Calculations on FePdB2 (Amm2, No. 38) with DFT (PBEsol) yield a net magnetic moment of 0.36 μB/atom.
Calculations on HgZnGaP2 (P2/m) with DFT (PBE) yield a formation energy of 0.11 eV/atom.
Calculations on Co3Ni5Ge2Si2 (P3m1, No. 156) with PET-OMat-S (machine-learned potential) yield a volume of 11.3 Å³/atom.
Calculations on Li2BiAsF12 (P-1) with r2SCAN meta-GGA yield a mean electron effective mass of 1.96 m_e.
Calculations on SnGeSi2O8 (Pmmm, No. 47) with PBE+D3 yield a formation energy of -1.99 eV/atom.
With PET-OMAD-S (machine-learned potential), we obtain for TaNbC2 (P4/mmm, No. 123) (remark: without LO-TO splitting) a highest zone-center phonon frequency of 606 cm-1.
With DFT (PBE), we obtain for CoPtNi2 (Pmm2, No. 25) a density of states within about 0.2 eV of the Fermi level of 1.384 states/eV per atom, a mean Fermi velocity of 2.140 10⁵ m/s, a spin polarisation near the Fermi level of -74.34 % and a largest spin moment on one atom of 1.889 μB.
With DFT (PBE), we obtain for L10 CoPd a volume of 13.4 Å³/atom.
With DFT (PBEsol), we obtain for Ta2Nb2AsP3 (Pmm2, No. 25) (+1.2% uniaxial strain along [100]) an energy relative to the unstrained cell of 1.694 meV/atom and a uniaxial stress, positive in tension of 2.954 GPa.
With PET-MAD-S 1.6 (machine-learned potential), we obtain for TiMoSi4 (P2_1/m, No. 11) a volume of 13.9 Å³/atom.
In experiments on ZrO2 (P42/nmc), the highest zone-centre phonon is 648 cm⁻¹ (tetragonal, powder, Raman spectroscopy). With optB88-vdW, we obtain for t-zirconium(IV) oxide (remark: without LO-TO splitting) a highest zone-center phonon frequency of 633 cm-1.
Calculations on SiGe (P3m1, No. 156) (at 2 GPa) with DFT (PBE) yield a volume of 21.5 Å³/atom.